Calculated properties

| formula | symmetry | experimental value | theory | remark | volume per atom [Å³/atom] |
|---|---|---|---|---|---|
| Ti5TaCo6 | Cmmm | - | DFT (PBEsol) | - | 12.9 |
| Hf2TiRu2NiGa2Al | Pm | - | r2SCAN meta-GGA | - | 15.6 |
| IrAl3 | Cmcm | - | PET-OMAD-S (machine-learned potential) | - | 15.0 |
| Rh8In | I4/mmm | - | PET-OMat-S (machine-learned potential) | - | 14.7 |
| Mg2CdAg3Cu2 | C222 | - | SevenNet-l3i5 (machine-learned potential) | - | 17.0 |
| HfTi2In | P4/mmm | - | r2SCAN meta-GGA | - | 19.1 |
| Mg3Gd | Fm-3m | volume 24.41 Å³/atom (diffraction) | MACE-MPA-0 (machine-learned potential) | not the ground state | 24.6 |
| MoW8Ir3Pt3Al9 | P1 | - | r2SCAN meta-GGA | - | 15.1 |
| TaSn4S5Se5 | Cm | - | r²SCAN+rVV10 | - | 24.4 |
| BaY3Ru | Pmma | - | r2SCAN meta-GGA | - | 33.7 |
| InS | I4/mcm | InS (Pnnm): volume 23.29 Å³/atom (diffraction) | DFT (PBEsol) | - | 24.2 |
| InGa3Al2N6 | P31m | - | HSE06 hybrid DFT | - | 11.6 |
| NbTi2C3 | P-3m1 | - | PET-OMAD-S (machine-learned potential) | - | 10.3 |
| BaSrCu2O4 | P-1 | - | DFT (PBEsol) | - | 15.1 |
| Sr4Mn3ReSi4 | I-42m | - | PET-OMat-S (machine-learned potential) | - | 23.8 |
| ScNi4Au | F-43m | - | MACE-MPA-0 (machine-learned potential) | - | 13.3 |
| PtPdNi2Si3Ge | Pm | - | r2SCAN meta-GGA | - | 13.8 |
| Yb2AgAuIn4 | Amm2 | - | HSE06 hybrid DFT | - | 24.2 |
| ordered Cd0.6Zn0.4Te0.2Se0.8 | Cm | - | HSE06 hybrid DFT | - | 27.6 |
| SrPt2GaGe | P4/nmm | - | PET-OMat-S (machine-learned potential) | - | 20.2 |
| NbAu6Zn | P4/mmm | - | DFT (PBEsol) | - | 16.8 |
| Hf3Nb3CoSb2 | P-62m | - | DFT-LDA | - | 18.3 |
| Hg3ZnTe4 | Pc | - | Stillinger-Weber (force field) | - | 32.3 |
| KRb5Br6 | Cm | - | HSE06 hybrid DFT | - | 41.5 |